At the LDA level, rhombohedral CsClF₆ (space group R3̄, No. 148) shows a volume of 15.3 Å³/atom.

At the HSE level, monoclinic Sr₂ScNbO₆ (space group C2/m, No. 12) shows a lattice constant a of 9.843 Å, a lattice constant b of 5.695 Å, a lattice constant c of 5.721 Å, a density of 5.198 g/cm³, a mean distance to the nearest neighbour of 2.100 Å and a β of the conventional cell of 125.4 °.

At the GGA-PBEsol level, hexagonal BaGa₅ (space group P6/mmm, No. 191) shows a resistivity at 300 K of 38.4 μΩ cm.

At the r²SCAN+D3(BJ)-ATM level, Ba2Pt2Zn (space group Immm) shows a volume of 25.6 Å³/atom.

At the r²SCAN level, rhombohedral Ba₃Zn₃AsP₂H₃ (space group R3, No. 146) shows a static dielectric constant of 16.0.

At the HSE level, trigonal KLiZnTe₂ (space group P3m1, No. 156) shows a calculated band gap of 1.69 eV.

At the r²SCAN level, rhombohedral CdScS₂ (space group R3̄m, No. 166) (remark: without LO-TO splitting) shows a highest zone-center phonon of 310 cm-1.

At the GGA-PBEsol level, tetragonal Al₄N₂PAs (space group I4̄2m, No. 121) shows a volume of 15.2 Å³/atom.

According to rVV10, triclinic InGaSe₂I₂ (space group P1, No. 1) has a volume of 33.5 Å³/atom.

At the optB88-vdW+U level, monoclinic PbMn₂I₆ (space group C2/m, No. 12) shows a magnetic moment of 1.11 μB/atom.

At the HSE12 level, K3ScCl6 (space group R-3) (+1.6% uniaxial strain along [0001]) shows a volume of 31.3 Å³/atom.

According to PET-OMAD-S (machine-learned potential), tetragonal Ag₅In (space group P4/mmm, No. 123) has a lowest optical phonon at the zone centre (negative if imaginary) of 67.27 cm⁻¹.

According to r²SCAN, tetragonal CeCoGe₃ (space group I4mm, No. 107) ([100] axis strained by +1%, remaining dimensions unchanged) has a mean distance to the nearest neighbour of 2.459 Å, a shortest distance from Ce to its first shell of neighbours of 3.102 Å and a longest distance from Ce to its first shell of neighbours of 3.484 Å.

At the HSE level, tetragonal Ni₂PdIn (space group P4/mmm, No. 123) (at the lattice parameters of Ni₂AuIn) (remark: doubtful) shows a lowest optical phonon at the zone centre (negative if imaginary) of 102.1 cm⁻¹.

According to rSCAN, hexagonal TaRhCo (space group P6₃/mmc, No. 194) (under biaxial strain of +1.5% in the (0001) plane) has a density of states within about 0.2 eV of the Fermi level of 0.945 states/eV per atom, an energy relative to the unstrained cell of 10.38 meV/atom and a mean in-plane stress, positive in tension of 7.968 GPa.

According to BEEF-vdW, trigonal HfNbVN₃ (space group P312, No. 149) has a formation energy of -1.03 eV/atom.

According to GGA-PBEsol, ZrPd2Mg (space group P63/mmc) has a formation energy of -0.65 eV/atom.

According to HSE, Al4C2SSe (space group I-4) (+3.6% shear strain between [100] and [001]) has a calculated band gap of 2.21 eV.

At the r²SCAN+D3(BJ) level, monoclinic InGeS₃ (space group C2/m, No. 12) (biaxially strained by -3% in the (001) plane, cell otherwise fixed) shows a lowest optical phonon at the zone centre (negative if imaginary) of 31.43 cm⁻¹.

According to HSE, monoclinic SrCaLi₂HfSe₅ (space group Cm, No. 8) has a calculated band gap of 1.48 eV.

At the optB88-vdW level, rhombohedral BaPdZn₂ (space group R3̄m, No. 166) shows a formation energy of -0.50 eV/atom.

According to GGA-PBEsol, cubic TiNiCuZn (space group F4̄3m, No. 216) has an elastic constant C44 of 97.42 GPa, a Drude plasma energy (mean over directions) of 3.988 eV, a resistivity times mean free path, ρλ (mean over directions) of 9.960 10⁻¹⁶ Ω m², a Poisson's ratio (Hill average) of 0.347, a longitudinal speed of sound in a polycrystal of 5.520 km/s and a transverse speed of sound in a polycrystal of 2.672 km/s.

According to r²SCAN, InScB2As4 (space group I-42m) has a formation energy of -0.13 eV/atom.

At the PET-OMAD-S (machine-learned potential) level, tetragonal HgZn₄Te₄S (space group I4̄, No. 82) shows a shear modulus (Hill average) of 21.24 GPa, a Young's modulus (Hill average) of 55.86 GPa, an elastic constant C11 of 73.31 GPa, an elastic constant C12 of 35.60 GPa, an elastic constant C13 of 41.78 GPa and an elastic constant C33 of 68.37 GPa.

At the LDA level, orthorhombic SnSi₂O₆ (space group Ima2, No. 46) (remark: doubtful: it includes the strain energy of another functional's geometry) shows a formation energy of -2.60 eV/atom.

According to r²SCAN, trigonal CsK₂ScP₂O₈ (space group P3̄m1, No. 164) has a lowest optical phonon at the zone centre (negative if imaginary) of 54.11 cm⁻¹.

At the GFN1-xTB (tight binding) level, rhombohedral In₄NPAs₂ (space group R3m, No. 160) (+1% axial strain in the [11̄00] direction) shows a volume of 24.5 Å³/atom.

At the r²SCAN+rVV10 level, monoclinic Cs₂LiInI₄ (space group P2/m, No. 10) shows an electron effective mass of 0.54 m_e.

At the HSE level, bromellite (BeO) (under biaxial strain of -1.5% in the (112̄0) plane) shows a calculated smallest direct gap of 9.741 eV. In the lab, unstrained BeO (wurtzite, P63mc) shows a band gap of 10.6 eV.

At the SevenNet-0 (machine-learned potential) level, CdMgPt2Al (space group I-4m2) (remark: without LO-TO splitting) shows a highest zone-center phonon of 340 cm-1.

At the r²SCAN level, orthorhombic KCuO (space group Cmcm, No. 63) shows a static dielectric constant of 10.2.

At the PET-MAD-S 1.6 (machine-learned potential) level, trigonal Ga₃PAsSb (space group P3m1, No. 156) (at the lattice parameters of In₃PAsSb) (remark: without LO-TO splitting) shows a highest zone-center phonon of 290 cm-1.